Calculated properties

We ran DFT (LDA) on trigonal In$_3$P$_2$Sb (P3m1) (remark: without LO-TO splitting) and found that its highest phonon wavenumber at q = 0 (without LO–TO splitting) is 315 1/cm. In the lab, In3P2Sb (alloy, F-43m) shows a highest zone-centre phonon of 295 cm⁻¹ (film, room-temperature Raman scattering).

When a sheet of CrTaSe4 (+1.6% uniaxial strain along a shortest lattice vector, other dimensions held) is calculated with optB88-vdW, the net spin moment is 0.44 Bohr magnetons per atom.

When tetragonal ordered Sn$_{0.25}$Si$_{0.25}$Ge$_{0.5}$ (P-4m2) is calculated with MACE-MPA-0 (machine-learned potential), the bulk modulus B is 57 GPa.

We ran DFT-PBE on trigonal indium aluminum arsenide InAl$_2$As$_3$ (P3m1) and found that its orientationally averaged effective hole mass (harmonic average) is 0.141 m_0.

When trigonal ordered GaP$_{0.5}$As$_{0.5}$ (P3m1) (+4.5% biaxial strain in the (0001) plane) is calculated with HSE06@PBE, the calculated band gap is 0.91 eV. Experiment gives unstrained GaP0.5As0.5 (alloy, F-43m) a band gap of 2.0 eV (300 K).

We ran MACE-MPA-0 (machine-learned potential) on Cu3Au3Sn2 (P-6m2) (+1.6% biaxial strain in the (10-10) plane) and found that its V/N is 17.6 Å³ per atom.

When trigonal Sn$_2$SSe$_2$Te (P3m1) is calculated with DFT (LDA), the enthalpy of formation is -0.16 eV/atom.

When MgZn6O7 (Imm2) is calculated with DFT-PBE, the orientationally averaged effective hole mass (harmonic average) is 0.517 m_0.

When trigonal Sc$_2$Ge$_2$Te$_5$ (P-3m1) (+0.8% biaxial strain in the (10-10) plane) is calculated with DFT-HSE06, the calculated minimum direct band gap is 1.090 eV.

We ran PBE+D3(BJ) on SrBiCuSe3 (Cmcm) and found that its V/N is 24.6 Å³ per atom.

When Ta5NbN6 (Imm2) (-0.8% biaxial strain in the (001) plane) is calculated with PET-OMat-S (machine-learned potential), the elastic strain energy is 2.819 meV/atom and the mean in-plane normal stress in the tension-positive convention is -4.923 GPa.

When BaPt5 (P6/mmm) (-1% biaxial strain in the (0001) plane) is calculated with MACE-MPA-0 (machine-learned potential), the elastic strain energy is 2.767 meV/atom and the mean in-plane normal stress in the tension-positive convention is -2.272 GPa.